Computed values

Within AM05, LaAu$_{2}$Li$_{2}$ (space group I4/mmm) (-0.8% biaxial strain in the (001) plane) is found to have an average volume per atom of 20.3 Å^3/atom.
In experiments on unstrained ZnS (4-layer polytype, P63mc), the volume is 19.81 Å³/atom (diffraction). 4H-ZnS (space group P63mc) (-1% uniaxial strain along [1-100]) was studied in PBEsol, where its average volume per atom equals 19.1 Å^3/atom.
Within HSE06, Hf$_{2}$SnO (space group Fdd2) (at 8 GPa) is found to have an average volume per atom of 17.3 Å^3/atom.
TiCoNiAl (space group P4$_{2}$22) was studied in PBEsol, where its average volume per atom equals 12.2 Å^3/atom.
As measured, unstrained GaN (P63mc) has a volume of 11.52 Å³/atom (diffraction). Within CAM-B3LYP, zinc-blende GaN (space group F-43m) (+0.8% uniaxial strain along [110]) is found to have an average volume per atom of 11.4 Å^3/atom.
In experiments on unstrained Ag3PS4 (Pmn21), the volume is 21.32 Å³/atom (diffraction). Ag$_{3}$PS$_{4}$ (space group I$\bar{4}$2m) (-1% biaxial strain in the (001) plane) was studied in HSE06, where its average volume per atom equals 21.9 Å^3/atom.
Within HSE06, W$_{2}$Pd$_{3}$Pt$_{3}$ (space group C222) is found to have an average volume per atom of 14.8 Å^3/atom.
ScSb$_{5}$Te$_{9}$ (space group P3m1) was studied in rVV10, where its average volume per atom equals 33.6 Å^3/atom.
Within r²SCAN, Cu$_{3}$AsS$_{2}$Se$_{2}$ (space group Fmm2) (+1.6% biaxial strain in the (100) plane) is found to have an average volume per atom of 20.1 Å^3/atom.
Within MS2, SbTeSe$_{3}$ (space group P2$_{1}$/m) (at 6 GPa) is found to have an average volume per atom of 24.1 Å^3/atom.
TiMnIrSn (space group F$\bar{4}$3m) was studied in HSE06, where its average volume per atom equals 14.8 Å^3/atom.
Sn9Ge3Si8 (space group C2) (+1% uniaxial strain along [001]) was studied in PBEsol, where its average volume per atom equals 26.6 Å^3/atom.
Within r²SCAN, Hf$_{3}$Ru$_{4}$Zn (space group R$\bar{3}$m) is found to have an average volume per atom of 15.9 Å^3/atom.
Cu$_{2}$WS$_{5}$ (space group C2/m) was studied in PBEsol, where its average volume per atom equals 20.5 Å^3/atom.
Y8FeSb3Te4 (space group R-3m) was studied in PBEsol, where its average volume per atom equals 27.8 Å^3/atom.
In the lab, TiO2 (P42/mnm) at ambient pressure shows a volume of 10.39 Å³/atom (300 K, diffraction). TiO2 (space group P63/mmc) (at 2 GPa) was studied in LAK, where its average volume per atom equals 24.3 Å^3/atom.